First-principles data

Crystal	Space group	Case	Theory	Remark	Result	experimental value
Hg2PbP2	P-4m2	-	PBE	without LO-TO splitting	highest-frequency Γ mode without LO–TO splitting 183 cm⁻¹	-
LaYAl₂O₆	R32, no. 155	-	PBEsol	-	average volume per atom 10.5 Å³ per atom	-
BiMnO3	R3	-	PBEsol	not the ground state; doubtful: the cells may differ in a second way, such as a distortion that only some of them made, so their differences needn't come from the stated change	highest spin magnetic moment among all atomic sites 3.635 μ_B	BiMnO3 (monoclinic perovskite, C2): ordered moment 3.2 μB (for Mn, 20 K, neutron powder diffraction)
LuTaO₄	P4̄m2, no. 115	at 5 GPa	PBE	-	calculated E_gap 2.12 eV	-
CoAg	P4/mmm, no. 123	-	LDA (VWN)	-	average DOS within approximately ±0.2 eV of the Fermi level 1.290 states/eV per atom; spin polarization near the Fermi level -75.46 %; highest spin magnetic moment among all atomic sites 1.712 μ_B	-
NbOI₂	C2, no. 5	-3% uniaxial strain along [001]	MACE-MPA-0+D3(BJ) (machine-learned potential)	-	lowest ω_opt(Γ) (< 0 if imaginary) 44.21 cm⁻¹	-
ordered Al₀.₂₅In₀.₇₅P₀.₂₅As₀.₇₅	Pm, no. 6	-	LAK	doubtful	orientationally averaged effective hole mass (harmonic average) 0.179 m_0	-
Pb2TiSnO6	Amm2	-	PW91	doubtful: it includes the strain energy of another functional's geometry	enthalpy of formation -1.85 eV atom⁻¹	-
ordered V₅Ge₁.₅Si₁.₅	P6̄2m, no. 189	-	MS2	doubtful: it includes the strain energy of another functional's geometry	enthalpy of formation -0.45 eV atom⁻¹	-
YSb	Fm3̄m, no. 225	on the lattice of YAs	LDA	-	bulk modulus 143 GPa	unstrained YSb (NaCl type, Fm-3m): bulk modulus 66 GPa
CuGeSb₂S₅	P3m1, no. 156	-	LDA	-	average volume per atom 19.4 Å³ per atom	-
AlB₇N₈	Cm, no. 8	at 4 GPa	GLLB-SC	doubtful	orientationally averaged effective hole mass (harmonic average) 1.081 m_0	-
ordered Ta₀.₅Nb₀.₅N	Pm, no. 6	+1% biaxial strain in the (001) plane	PBE	-	a-axis length 5.972 Å; cell parameter along the b axis 2.920 Å; c 7.782 Å; density 11.29 g/cm3; mean nearest-neighbour (NN) spacing 2.237 Å; minimum first-shell coordination distance d_min of Ta 2.222 Å	-
wurtzite SiC	-	started as wurtzite	r²SCAN	-	calculated minimum direct band gap 4.482 eV	SiC (cubic, F-43m): smallest direct gap 6.0 eV (300 K)
ReRu₉	P6̄m2, no. 187	+0.5% biaxial strain in the (0001) plane	MACE-MPA-0 (machine-learned potential)	-	strain-induced change in total energy 1.584 meV/atom; average in-plane stress (σ_xx + σ_yy)/2 (tensile > 0) 3.585 GPa	-
TiSi₂C₃	P3m1, no. 156	-4.5% biaxial strain in the (0001) plane	PBEsol	-	ε_⊥ (normal to the (0001) plane) 2.127 %	-
hcp Ti	-	+2.4% biaxial strain in the (0001) plane	revTPSS	-	average DOS within approximately ±0.2 eV of the Fermi level 1.027 states/eV per atom; strain-induced change in total energy 10.74 meV/atom; average in-plane stress (σ_xx + σ_yy)/2 (tensile > 0) 4.883 GPa	-
Ga₂NP	P4̄m2, no. 115	-	GW (G0W0 from PBE)	-	calculated E_gap 1.08 eV	-
ordered PbHf₀.₅Ti₀.₅O₃	I4mm, no. 107	+2% biaxial strain in the (100) plane, other dimensions held	RPBE	-	calculated minimum direct band gap 2.636 eV	-
LiNbO3	R3m	-	PET-MAD-S 1.6 (machine-learned potential)	-	average volume per atom 12.4 Å³ per atom	LiNbO3 (R3c): volume 10.61 Å³/atom (293 K, diffraction)
ReMn5Pt2	P4/mmm	+3% biaxial strain in the (001) plane	PBEsol	-	average DOS within approximately ±0.2 eV of the Fermi level 0.865 states/eV per atom; spin polarization near the Fermi level -30.47 %; highest spin magnetic moment among all atomic sites 3.255 μ_B	-
ordered Zr₀.₇₅Ti₀.₂₅S₂	-	nanosheet	HSE06	-	CBM depth below vacuum 5.33 eV	-
WC₃O₈	C2, no. 5	at 4 GPa	PBEsol	-	average volume per atom 9.0 Å³ per atom	-
InTaO₄	Cmmm, no. 65	-	mBJ	-	orientationally averaged effective hole mass (harmonic average) 2.250 m_0	-